Simulation summary

We ran r2SCAN+SOC on the In_{Sb} defect (site 1 of 2) in Bi2Y6Sb3Te (space group P-1) (1/9 substitution) (remark: doubtful: it includes the strain energy of another functional's geometry) and found that its substitution energy E_sub is 2.14 eV.
We ran DFT-LDA on Sn2Ca(11-20) (space group R-3m) (d_slab = 8.8 Å) and found that its E_vac − EF is 3.66 eV.
When the Nb_{Mg} defect (site 2 of 2) in Mg2SiO4 (space group P-3m1) (1/12 substitution) is calculated with r2SCAN+rVV10, the calculated largest spacing between adjacent energy levels near the Fermi level is 3.845 eV and the calculated energy of the lowest unoccupied state relative to the highest occupied state is 1.217 eV. In experiments on undoped Mg2SiO4 (forsterite, Pnma), the band gap is 8.7 eV (300 K, normal-incidence specular reflectance).
When Sn3Rh5 (space group Cmmm) is calculated with MS-B86bl, the average DOS within approximately ±0.4 eV of the Fermi level is 0.473 states/eV per atom.
When the Ni_{Cu} defect (3-fold site) in Cu3TiO4 (space group Cm) (1/9 substitution) is calculated with r2SCAN+rVV10, the net magnetic moment of the simulation cell (spin only) is 1.995 Bohr magnetons and the largest atomic spin magnetic moment is 1.722 Bohr magnetons.
We ran SCAN+rVV10 on NiAs-type SnPt (space group P63/mmc) and found that its average DOS within approximately ±0.4 eV of the Fermi level is 0.326 states/eV per atom.
When the (010) surface of TiPt2 (space group Immm) (11.3 Å film) is calculated with HSE06 hybrid DFT, the average DOS within approximately ±0.2 eV of the Fermi level is 0.559 states/eV per atom.
We ran GGA-PBEsol on ordered BaS0.2Se0.8 (space group Immm) and found that its aggregate shear-wave velocity VS is 2.164 km s⁻¹ and its Debye temperature from elastic constants is 220.2 K.
We ran HSE06 hybrid DFT on the (010) surface of NaNiO2 (space group P21/c) (6.0 Å film) and found that its CBM depth below vacuum is 3.10 eV.
We ran r2SCAN meta-GGA on the V_{Te}⁰ defect in SnGe5Se5Te (space group P3m1) (relative to the pure elements, supercell of 48 atoms) (remark: doubtful: it includes the strain energy of another functional's geometry) and found that its formation enthalpy is 1.88 eV.
When AlCu8 (space group I4/mmm) is calculated with GGA-PBEsol (remark: without LO-TO splitting), the top zone-centre optical mode is 304 cm⁻¹.
When LuBiO4 (space group C2/c) is calculated with GGA-PBEsol, the lowest zone-center optical phonon frequency (negative if imaginary) is 85.69 cm⁻¹.
We ran vdW-DF3-opt1 on the V_{Si}⁰ defect (next to 2 C) in Si3C (space group Cmcm) (32-atom simulation cell) and found that its average DOS within approximately ±0.4 eV of the Fermi level is 0.218 states/eV per atom.
We ran PET-OMat-S (machine-learned potential) on wurtzite CdTe (space group P63mc) and found that its volume per atom is 36.4 Å^3/atom. Experimentally, CdTe (F-43m) has a volume of 34.01 Å³/atom (diffraction).
We ran SevenNet-l3i5 (machine-learned potential) on the V_{Zr}⁰ defect in ZnCu2Zr2 (space group P4/mbm) (relative to the pure elements, supercell of 30 atoms) and found that its formation enthalpy is 2.27 eV.
When Mo3NbTa2 (space group P4/mmm) is calculated with r2SCAN+SOC (remark: doubtful: it includes the strain energy of another functional's geometry), the ΔHf is -0.18 eV per atom.